Simulation summary

Calculations on a sheet of Hf2TiSnS8 (space group P2/m) (1 layer) with LDA yield a theoretical smallest direct gap of 0.540 eV.
Calculations on the (010) facet of orthorhombic CsPbBr$_3$ (9.1 Å thick layer) with PBEsol yield a theoretical smallest direct gap of 3.177 eV.
With HSE06, we obtain for the (010) facet of ScAl$_5$N$_6$ (space group C2/m, #12) (13.2 Å thick layer) a theoretical smallest direct gap of 2.052 eV.
Calculations on a (11-20) film of CdZnS2 (about 8 Å thick (on the ordered crystal's own axes)) with HSE06@PBE yield a theoretical smallest direct gap of 3.217 eV.
Calculations on the (11-20) surface of rhombohedral BiAlO3 (space group R3c) (5.4 Å film) with HSE06@PBE yield a theoretical smallest direct gap of 3.714 eV.
Calculations on the (110) facet of cubic BP (14.4 Å thick layer) with PBEsol yield a theoretical smallest direct gap of 1.295 eV. Experimentally, BP (F-43m) has a smallest direct gap of 4.25 eV (film, photo- and electroreflectance).
Calculations on a 2D sheet of rhombohedral MoS$_2$ (3L) with revPBE yield a theoretical smallest direct gap of 1.592 eV.
Calculations on SnPtS$_2$Se$_2$ (space group P2/m, #10) with LDA (remark: doubtful: the gap is so narrow that the bands may be crossed or inverted) yield a theoretical smallest direct gap of 0.431 eV.
Calculations on Ge$_2$Sc$_2$S$_5$ (space group P$\bar{3}$m1, #164) with LAK yield a theoretical smallest direct gap of 1.335 eV.
Calculations on a 2D sheet of PbZnSe$_2$ (space group R3m, #160) (1 layer thick) with HSE03 yield a theoretical smallest direct gap of 2.160 eV.
With rVV10, we obtain for rhombohedral BN a theoretical smallest direct gap of 4.665 eV. In the lab, BN (hexagonal (layered), P63/mmc) shows a smallest direct gap of 6.42 eV (film, 300 K, photocurrent excitation spectroscopy).
Calculations on the (010) facet of ordered Si$_{0.5}$Sn$_{0.5}$ (space group Imm2, #44) (slab thickness 11.1 Å, H-passivated) with r²SCAN yield a theoretical smallest direct gap of 0.932 eV.
Calculations on Ca2SeTe (space group R-3m) with HSE06 yield a theoretical smallest direct gap of 3.369 eV.
With PBE+D3(BJ), we obtain for InGa$_5$Te$_6$ (space group Cm, #8) a theoretical smallest direct gap of 0.715 eV.
With rev-vdW-DF2, we obtain for a 2D sheet of orthorhombic GeSe (1 layer thick) a theoretical smallest direct gap of 1.147 eV. As measured, GeSe (Pnma) has a smallest direct gap of 1.52 eV (nanostructure, 4 layers, diffuse reflectance).
With HSE06@PBE, we obtain for a 2D sheet of ordered InTe$_{0.5}$Se$_{0.5}$ (space group Cm, #8) (2L) a theoretical smallest direct gap of 1.531 eV.